DFT results

Heusler ScCu2In, substitutional cadmium impurity at the indium site (Cd_In), on 1 of 8 sublattice sites / DFT (r2SCAN) / lattice constant a 6.367 Å / mean distance from the doped site to its 8 nearest neighbours 2.750 Å / change in volume per atom -0.097 %
In2GaSe4 (P3m1), two-dimensional crystal, 1 monolayer / optB88-vdW (remark: doubtful) / work function 4.5 eV
HfVNiSi2 (I-4m2) / DFT-PBEsol / lattice constant a 3.737 Å / lattice constant c 10.21 Å / density 8.016 g/cm³ / mean distance to the nearest neighbour 2.430 Å / shortest distance between two atoms 2.297 Å
yttrium orthoniobate (YNbO4) (P2/c), (001) facet, d_slab = 10.5 Å / HSE06@PBE / computed smallest direct gap 5.620 eV; vs experiment: bulk YNbO4 (monoclinic fergusonite, C2/c): band gap = 4.55 eV (powder, UV-vis diffuse reflectance)
LaFe4P12 (Im-3), neutral missing phosphorus atom (v_P), supercell of 34 atoms / DFT-PBE / density of states within about 0.4 eV of the Fermi level 0.230 states/eV per atom
rhombohedral chromic bromide, two-dimensional crystal, 1 monolayer / TPSS / ionization energy 6.5 eV
In2AsSb (P-4m2) / B3LYP / computed band gap 0.0 eV; vs experiment: InAs0.50Sb0.50 (alloy, zinc blende, F-43m): band gap = 0.11 eV (film, 5 K, magneto-infrared transmission)
(11-20) high-pressure rhombohedral KO3Cl surface, d_slab = 14.3 Å / DFT (r2SCAN) / ionization energy 6.6 eV
TaNb3P4 (C2), Pb substituting for P (site 3 of 3), 1 in 16 / revPBE (remark: doubtful: it includes the strain energy of another functional's geometry) / substitution energy 4.6 eV
CuTaO3 (Cmcm), neutral missing copper atom (v_Cu), supercell of 30 atoms / DFT-PBE / mean outward shift of the defect site's first shell of neighbours 0.141 Å / largest shift of a host atom 0.686 Å
(100) theta-aluminum(III) oxide surface, d_slab = 11.6 Å / hybrid DFT (HSE06) / computed band gap 6.1 eV; vs experiment: bulk Al2O3 (θ, C2/m): band gap = 7.4 eV
Sn3S4Se2 (P3m1) / PBE+D3 / formation energy -0.4 eV/atom
fluorite-type CoSi2 (Fm-3m), (111) surface, 12.3 Å film / DFT (LDA) / work function 5.2 eV; vs experiment: CoSi2 (Fm-3m): work function = 4.77 eV (photoemission in ultrahigh vacuum)
Ga2InN3 (P2_1/m) / DFT (LDA) (remark: doubtful) / density of states within about 0.4 eV of the Fermi level 0.014 states/eV per atom
AuCuSn2, (10-10) thin film, ~7 Å thick, outermost Sn replaced by Bi / revPBE (remark: doubtful) / density of states within about 0.2 eV of the Fermi level 0.342 states/eV per atom
PbSbO2Cl (Cmcm), Cu substituting for Pb, 1 in 6 / hybrid DFT (HSE06) / computed gap between filled and empty levels 2.824 eV / net spin moment of the cell 1 μB / largest spin moment on one atom 0.732 μB
HfTi2N3 (Immm) / DFT-PBEsol / mean distance from Ti to its 6 nearest neighbours 2.151 Å
β-gallium monosulfide (P6_3/mmc), two-dimensional crystal, 2L / DFT (r2SCAN) / ionization energy 6.2 eV; vs experiment: GaS (P63/mmc): ionisation energy = 6.5 eV
GaSe (P-6m2), sheet, 1 layer / PBE+D3(BJ) / ionization energy 5.8 eV; vs experiment: GaSe (P-6m2): ionisation energy = 5.4 eV (ultraviolet photoemission in ultrahigh vacuum)
ordered Zr0.5Ti0.5NbN2 (C2/m) / PET-MAD-S 1.6 (machine-learned potential) / bulk modulus 243 GPa
ScGaAl2O6 (R3) / DFT-PBEsol / formation energy -2.9 eV/atom
(110) B1 rubidium hydride surface, d_slab = 6.3 Å / DFT-PBEsol / surface energy 0.3 J/m2
altaite (lead monotelluride) / r2SCAN+rVV10 / volume 34 Å³/atom; vs experiment: volume = 33.90 Å³/atom (diffraction)
Mg6GaSb (Pmm2), neutral missing magnesium atom (v_Mg) (site 4 of 4), supercell of 32 atoms / DFT (r2SCAN) / density of states within about 0.4 eV of the Fermi level 0.417 states/eV per atom
(001) Ta2NbGe3Si3 surface (C2), d_slab = 20.1 Å / DFT-PBE / density of states within about 0.2 eV of the Fermi level 0.582 states/eV per atom
Fe2Pt3Ni3 (Pmm2) / PET-OMat-S (machine-learned potential) / formation energy -0.2 eV/atom
CeFeCoP2 (I-4m2) / DFT-PBE / formation energy -1.0 eV/atom
ordered Si0.5Ge0.5O2 (P2_1) / DFT-PBEsol / lattice constant a 4.967 Å / lattice constant b 8.466 Å / lattice constant c 5.097 Å / density 2.922 g/cm³ / mean distance to the nearest neighbour 1.651 Å / β of the conventional cell 119.2 °
(010) ordered Hf0.5Ti1.5N surface (Amm2), d_slab = 10.4 Å / DFT-PBEsol / density of states within about 0.2 eV of the Fermi level 0.749 states/eV per atom
Si4GeC3 (P-43m) / PET-OMat-S (machine-learned potential) / energy of mixing from SiGe and SiC in the F-43m structure 379.3 meV/atom
Nb4C2PS (P-6m2), substitutional oxygen impurity at the carbon site (O_C), (0001)-oriented, in-plane biaxial strain of +2.4%, 1 of 8 sites doped / DFT-PBEsol (remark: doubtful: it includes the strain energy of another functional's geometry) / substitution energy -1.2 eV
ZrHfCN (R3m), neutral Hf-on-Zr antisite, 28-atom cell / DFT-PBEsol / density of states within about 0.4 eV of the Fermi level 0.234 states/eV per atom